Formula; Symmetry; Case; Method; Calculated minimum vertical band gap [eV]; expt.
GeSi3; P3m1; (11-20) surface, 5.8 Å film, hydrogen-capped; HSE06@PBE; 3.159; -
cubic dimagnesium silicide; Fm-3m, no. 225; (111) slab, 18.3 Å slab; HSE06@PBE; 1.671; bulk Mg2Si (antifluorite, Fm-3m): smallest direct gap 2.27 eV (E0 transition at k = 0, tentative assignment, electroreflectance)
InS; P63/mmc; -; PBEsol+D3(BJ); 0.697; InS (Pnnm): smallest direct gap 2.44 eV (single crystal, 300 K, optical measurements)
orthorhombic dipotassium triselenide; Cmc2_1, no. 36; -; DFT-LDA; 0.712; -
B1 lead sulphide; -; (001) slab, 12.0 Å slab; HSEsol; 1.805; bulk PbS (rocksalt, Fm-3m): smallest direct gap 0.41 eV (300 K, direct)
InAl4Sb5; Imm2; (100) surface, 6.7 Å film; DFT (PBE); 0.367; -
zinc-blende GaN; F-43m; (110) surface, 4.8 Å film; DFT (PBEsol); 1.754; bulk GaN (zincblende, F-43m): band gap 3.3 eV (low temperature)
orthorhombic magnesium germanium diphosphide; Pna2_1, no. 33; (010) slab, 4.1 Å slab; PBE+D3(BJ); 1.612; bulk MgGeP2 (sphalerite, F-43m): band gap 2.0 eV
zinc-blende GaAs; F-43m; (110) surface, 10.2 Å film; HSE06@PBE; 1.480; bulk GaAs (zincblende, F-43m): band gap 1.43 eV
zinc-blende CdS; F-43m; (110) surface, 12.4 Å film; HSE06@PBE; 2.347; bulk CdS (zincblende, F-43m): band gap 2.31 eV (direct)
KAlMo2O8; P-3m1; (10-10) surface, 9.7 Å film; HSE06@PBE; 2.205; -
trigonal GeSi2; P3m1, no. 156; -; DFT (r2SCAN); 1.417; -
trigonal Hg2CdTe3; P3m1, no. 156; (11-20) slab, 9.2 Å slab; DFT (PBEsol); 0.827; -
rhombohedral ordered In0.25Ga0.25Al0.5Sb; R3m, no. 160; (11-20) slab, 8.8 Å slab; DFT (PBE); 1.061; -
triclinic ordered Sn0.5Ge0.5Bi2Te4; P-1, no. 2; -; HSE06@PBE; 0.763; -
ScGaAlN3; Imm2; (010) surface, 6.6 Å film; hybrid DFT (HSE06); 3.040; -
monoclinic InCsTe3; P2_1/c, no. 14; (010) slab, 13.3 Å slab; DFT (PBE); 1.242; -
trigonal caesium hexafluorozirconate; P-3m1, no. 164; (10-10) slab, 21.4 Å slab; HSE06@PBE; 8.514; -
diamond cubic Si; Fd-3m; (111) surface, 9.4 Å film, hydrogen-capped; DFT-LDA; 1.854; bulk Si (Fd-3m): smallest direct gap 3.4 eV (300 K)
KO4Cl; -; slab cut parallel to the (001) plane, roughly 7 Å in thickness, outermost O sites occupied by Se; DFT (PBE); 1.141; -
monoclinic SnPb2S2Se; Cm, no. 8; -; DFT (PBE); 0.404; -
β-germanium(IV) nitride; -; (0001) slab, 4.6 Å slab; PBE0@PBE; 2.247; -
M'-type yttrium orthotantalate; -; -; DFT (PBE); 4.392; YTaO4 (C2/c): optical gap 5.0 eV (single crystal, absorption edge from Tauc plots of polarized transmittance)
monoclinic ZnSiPAs; Cc, no. 9; (010) slab, 3.9 Å slab; DFT (PBEsol); 1.321; -